Q: What does the study of doping limits (r²SCAN+rVV10, against HSE06's band edges) give for GeNb2Te4 (space group P21/c)?
A: The p-type dopability limit above the valence band edge is -1.17 eV and the n-type doping limit below the conduction band minimum is -0.61 eV.

Task: estimate the DFT (r2SCAN) result for Mg₇Cd₅O₁₂ (space group P3̄m1, #164).
Answer: E_form -2.20 eV per atom

Task: estimate the vdW-DF3-opt2 result for LuSbBr3 (space group P-3).
Answer: total magnetic moment per atom 0.00 μ_B/atom

Task: estimate the DFT (r2SCAN) result for MgScBO₄ (space group Pnma, #62).
Answer: theoretical bandgap energy 5.21 eV

Q: What does hybrid DFT (HSE06) give for KNdTe₂ (space group R3̄m, #166) (remark: 4f levels left out)?
A: The theoretical bandgap energy is 1.92 eV.

Q: What does DFT (PBEsol) give for the (310) surface of VW4Ge2Si (space group I4/mcm)?
A: The work function φ is 4.40 eV.

Task: estimate the DFT (r2SCAN) result for Sr₃Mg₃Al₈ (space group Immm, #71).
Answer: volumetric mass density 2.78 g/cc, signed distance to the hull of all other phases (positive above) 12 meV per atom, cohesive energy E_c 3.02 eV per atom and density of states at the Fermi level 0.27 per eV per atom

Q: What does DFT (r2SCAN) give for iron monoaluminide (FeAl) (space group R3̄m, #166) (remark: the magnetic order is undecided)?
A: The site magnetic moment (max.) is 2.65 μB, the magnetization is 1.02 T, the magnitude of the spin polarization at the Fermi level is 72 % and the energy of the lowest non-ferromagnetic order relative to the ferromagnetic state is 3 meV per magnetic atom.
In the lab, FeAl (Pm-3m) shows an ordered moment of 0 μB (for Fe).

Q: What does DFT (r2SCAN) give for the SrCu₉Si₄(001) surface (space group I4/mcm, #140)?
A: The work function φ is 3.15 eV.

Task: estimate the DFT (r2SCAN) result for the IrIn₃₁Sb₃₂(511) surface (space group Cm, #8) (remark: on the IrIn16Sb15 side of (511), with the saddle 0.14 eV below the gas).
Answer: r²SCAN barrier height E_b for dissociative chemisorption of gaseous CH₄ 0.00 eV

Task: estimate the DFT (r2SCAN) result for CaPrGe3 (space group Cmcm).
Answer: bulk modulus K 62 GPa

Task: estimate the the study of doping limits (r²SCAN+rVV10, against HSE06's band edges) result for ordered Sn₀.₅Ge₀.₅Te₀.₅S₀.₅ (space group R3m, #160).
Answer: p-type dopability limit above the valence band edge -0.45 eV and n-type doping limit below the conduction band minimum 0.45 eV

Q: What does r²SCAN+rVV10 give for ordered NaAlSiTeSe₂.₅S₀.₅ (space group P1, #1)?
A: The E_form is -0.84 eV per atom.

Q: What does r²SCAN+U give for Ba4Fe3Cr(SO4)8 (space group P-1)?
A: The E_form is -2.09 eV per atom.

Task: estimate the DFT (r2SCAN) result for the (0001) surface of Ba2SbBr (space group R-3m).
Answer: ionization potential 3.82 eV

Q: What does DFT (r2SCAN) give for FeCo47Si23B (space group P1)?
A: The signed distance to the hull of all other phases (positive above) is 27 meV per atom and the density of states at the Fermi level is 0.47 per eV per atom.

Q: What does r²SCAN+U give for sarcopside-type nickel phosphate?
A: The volumetric mass density is 4.38 g/cc and the signed distance to the hull of all other phases (positive above) is -31 meV per atom.

Q: What does r²SCAN+rVV10 give for CaLaAlSiTe₂ (space group R3̄m, #166)?
A: The total magnetic moment per atom is 0.00 μ_B/atom.

Task: estimate the hybrid DFT (HSE06) result for La₂₄V₇O₄₅(BO₃) (space group Pm, #6).
Answer: theoretical bandgap energy 2.59 eV

Task: estimate the r²SCAN+rVV10 result for the VMnP(122) surface (space group P6̄2m, #189).
Answer: E_surf 2.09 J m⁻²

Q: What does r²SCAN+rVV10 give for CsY6Ni3Si3Cl6 (space group P-62m)?
A: The bulk modulus K is 30 GPa.

Task: estimate the r²SCAN+rVV10 result for Bi₃AsTe₃ (space group Pm, #6).
Answer: E_form -0.13 eV per atom

Task: estimate the DFT (r2SCAN) result for Ba₆Sc₂Al₃IrO₁₅ (space group P6̄m2, #187).
Answer: V/N 15.7 Å³/atom

Q: What does DFT (r2SCAN) give for Tl₂CeO₃ (space group C2/m, #12)?
A: The total magnetic moment per atom is 0.00 μ_B/atom.

Q: What does DFT (r2SCAN) give for the (11-20) surface of Sm2Mg2NiCuBi4 (space group P3m1) (remark: on (11−20), next to Ni and Sm)?
A: The energy barrier for H₂ dissociation from the molecularly adsorbed state (r²SCAN) is 0.11 eV and the r2SCAN dissociative adsorption energy of H₂ (adjacent fragments) is -0.40 eV.

Q: What does r²SCAN+rVV10 give for the CsYCdSe₃(010) surface (space group Cmcm, #63)?
A: The E_surf is 0.38 J m⁻².

Task: estimate the DFT (r2SCAN) result for Ba4Ta2S9 (space group C2/c).
Answer: volumetric mass density 4.72 g/cc and cohesive energy E_c 5.28 eV per atom

Task: estimate the DFT (r2SCAN) result for NdTaO4 (space group C2/c).
Answer: elongation of the equilibrium crystal shape 1.13, flatness of the equilibrium crystal shape 1.35, percentage of total facet area from the dominant form in the equilibrium morphology 29 %, average surface energy γ_avg of the Wulff particle 1.07 J m⁻², formation energy at a particle size of 5 nm -3.388 eV per atom and degree of sphericity of the equilibrium crystal habit 0.92

Task: estimate the DFT (r2SCAN) result for Ni₃Al₂Si (space group P4/mmm, #123).
Answer: V/N 11.4 Å³/atom

Q: What does r²SCAN+rVV10 give for Mn₂AlN₃ (space group Cm, #8)?
A: The site magnetic moment (max.) is 3.73 μB, the magnetization is 0.00 T and the energy of the lowest non-ferromagnetic order relative to the ferromagnetic state is -145.4 meV per magnetic atom.

Task: estimate the r²SCAN+rVV10 result for V_O× in Na₂LiBiO₄ (space group P2/c, #13) (O-rich).
Answer: defect formation enthalpy ΔH_f 2.16 eV

Q: What does DFT (r2SCAN) give for CsNi₂Cu₂As₂ (space group R3̄m, #166)?
A: The total magnetic moment per atom is 0.00 μ_B/atom.